Within r2SCAN+U, CaFe3Ti4O12 (Im-3) (remark: the magnetic order is undecided) is found to have a largest atomic moment of 3.42 μB, a magnetisation of 0.67 T and a lead of parallel spins over the best other order of 0.0 meV per magnetic atom. Measurements on it find an ordered moment of 3.78 μB (for Fe, 1.5 K, neutron powder diffraction). Na3Fe2O6 (C2) was studied in r2SCAN (remark: the magnetic order is undecided), where its largest atomic moment equals 3.03 μB, its magnetisation equals 0.09 T and its lead of parallel spins over the best other order equals -81 meV per magnetic atom. Within r2SCAN+U, Fe7O12 (P-1) is found to have a largest atomic moment of 3.88 μB, a magnetisation of 0.23 T and a lead of parallel spins over the best other order of -132.6 meV per magnetic atom. Within r2SCAN+U, AgMn2O4 (P2/m) (remark: the magnetic order is undecided) is found to have a largest atomic moment of 3.38 μB, a magnetisation of 0.87 T and a lead of parallel spins over the best other order of 0.0 meV per magnetic atom. Within r2SCAN+U, Rb2NiPdF6 (P4/mmm) is found to have a largest atomic moment of 1.72 μB and a magnetisation of 0.00 T. rubidium iron molybdate (P-3m1) was studied in r2SCAN, where its largest atomic moment equals 3.94 μB, its magnetisation equals 0.00 T and its lead of parallel spins over the best other order equals -4 meV per magnetic atom. In experiments on RbFeMo2O8 (P-3), the ordered moment is 3.9 μB (for Fe). Within PBE, CrNiP (Pnma) is found to have a largest atomic moment of 1.88 μB, a magnetisation of 0.00 T, a size of the spin polarisation at Fermi level of 0.0 % and a lead of parallel spins over the best other order of -12 meV per magnetic atom. In experiments on it, the net moment is 0.272 μB/atom (with 9.7% by weight of a second CrNiP phase, at 4.2 K, from an Arrott plot of magnetisation, on a polycrystal). Within r2SCAN, CuMgMn4Ge2O12 (P1) (remark: the magnetic order is undecided) is found to have a largest atomic moment of 3.87 μB, a magnetisation of 0.00 T, a size of the spin polarisation at Fermi level of 0.0 % and a lead of parallel spins over the best other order of -68 meV per magnetic atom.